- In₆As₅P (No. 8): MS2 (remark: doubtful: it includes the strain energy of another functional's geometry) formation energy -0.21 eV per atom
- Cu₃Ru (No. 221): DFT (PBEsol) formation energy 0.30 eV per atom
- PbSn₂SSe₂ (No. 164): PBE+SOC (remark: doubtful: it includes the strain energy of another functional's geometry) formation energy -0.44 eV per atom
- TiMoN (No. 119): DFT-LDA (remark: doubtful: it includes the strain energy of another functional's geometry) formation energy -1.12 eV per atom
- Ni₃CuSn₂ (No. 187): SevenNet-0 (machine-learned potential) formation energy -0.06 eV per atom
- ordered Cs₁.₅Rb₀.₅O (No. 166): rVV10 (remark: doubtful: it includes the strain energy of another functional's geometry) formation energy -1.17 eV per atom
- ordered GeS₀.₅Se₀.₅ (No. 11): vdW-DF-cx formation energy -0.36 eV per atom
- In₂Ga₃PAs₄ (No. 119): DFT (PBEsol) formation energy -0.25 eV per atom
- fluorite-type platinum dialuminide: r2SCAN meta-GGA (remark: doubtful: it includes the strain energy of another functional's geometry) formation energy -0.95 eV per atom; vs experimental value: formation enthalpy = -252 kJ/mol (quoted from the de Boer and Pretorius compilations)
- TlIn (No. 74): MACE-MPA-0 (machine-learned potential) formation energy 0.01 eV per atom
- rock-salt InN (Fm-3m): DFT-LDA (remark: doubtful: it includes the strain energy of another functional's geometry) formation energy 0.02 eV per atom; vs experimental value: InN (P63mc): formation enthalpy = -4.2 kcal/mol (298 K)
- MoPt₃SSe₄Te₃ (No. 6): DFT-LDA (remark: doubtful: it includes the strain energy of another functional's geometry) formation energy -0.12 eV per atom
- Ba₄Pd₈PN₃Sb₄ (No. 107): DFT (PBE) (remark: doubtful: it includes the strain energy of another functional's geometry) formation energy -0.22 eV per atom
- Sc₃B₅N₈ (No. 8): r2SCAN meta-GGA formation energy -1.22 eV per atom
- Nb₃WSi₈ (No. 71): r2SCAN+SOC (remark: doubtful: it includes the strain energy of another functional's geometry) formation energy -0.39 eV per atom
- ordered Ge₀.₃Si₀.₇ (No. 8): rVV10 (remark: doubtful: it includes the strain energy of another functional's geometry) formation energy 0.03 eV per atom
- In2Ga4AlAuSb8 (Cm): DFT (PBEsol) (remark: doubtful: it includes the strain energy of another functional's geometry) formation energy -0.02 eV per atom
- InGa₂N₃ (No. 36): r2SCAN+D3(BJ) formation energy -0.50 eV per atom
- ordered In₀.₇₅Ga₀.₂₅P (No. 215): r2SCAN meta-GGA formation energy -0.40 eV per atom
- Ga3AlN2As2 (Cmm2): DFT-LDA formation energy -0.36 eV per atom
- GeTiO3 (R-3), sheet, 1 layer: MS2 (remark: doubtful: it includes the strain energy of another functional's geometry) formation energy -2.41 eV per atom
- Janus SnSSe (No. 156): PBE+D3(BJ) formation energy -0.44 eV per atom
- Li2Ag2Sn2SbAs3 (Fmm2): PET-OMat-S (machine-learned potential) formation energy -0.19 eV per atom
- In₂AlGaSb₄ (No. 82): PBE+D3(BJ) (remark: doubtful: it includes the strain energy of another functional's geometry) formation energy -0.07 eV per atom